Crystal	Symmetry	System	Method	Volume per atom [Å³ per atom]	experiment
Mo$_3$S$_8$Ta	Imm2, no. 44	uniaxial [010] strain of +0.5%	PBE+D3(BJ)	17.6	-
ClIn$_5$S$_5$	P2$_1$/m, no. 11	(001)-plane biaxial strain: +2.25%	PET-MAD-S 1.6 (machine-learned potential)	24.7	unstrained ClIn5S5 (P21/m): volume = 23.65 Å³/atom (diffraction)